compound & space group & functional & energy of formation [eV/atom] & measured \\
\hline
ZrNi2P2 & I4/mmm & r2SCAN & -0.9 & - \\
KTcF$_{6}$ & R-3m & r2SCAN & -2.6 & - \\
SrPaCu$_{10}$ & R3m & r2SCAN & 0.0 & - \\
LaRhSiH & P4/nmm & r2SCAN & -1.0 & - \\
CsZnAs & P6$_{3}$/mmc & HSEsol & -0.5 & - \\
YbAuIn & P-62m & PBE & -0.7 & - \\
EuPdZn & Pnma & r2SCAN & -0.7 & - \\
Co2S3 & Pbcn & PBE & -0.4 & Co2S3 (phase not stated): formation enthalpy = -51 kcal/mol (298 K) \\
Sr$_{3}$Hg$_{2}$Tl & P4/mmm & r2SCAN & -0.6 & - \\
scheelite-type HfSiO$_{4}$ & - & PBE0 & -3.2 & HfSiO4 (I41/amd): formation enthalpy = -2050 kJ/mol (powder, 298 K, drop solution calorimetry) \\
Li2BeSiO4 & I-42m & r2SCANh & -2.8 & - \\
K$_{3}$Sc$_{4}$S$_{8}$ & R-3m & r2SCAN & -1.9 & - \\
Ti2Co2SnSb & I-42d & PBE & -0.5 & - \\
GdTl$_{3}$ & Pm-3m & r2SCAN & -0.3 & formation enthalpy = -35.22 kcal/mol (AuCu3 type, 298 K, DTA) \\
K4BeAs2 & R-3m & PBE & -0.4 & - \\
SrCu$_{2}$Sb$_{2}$ & P4/nmm & r2SCAN & -0.5 & - \\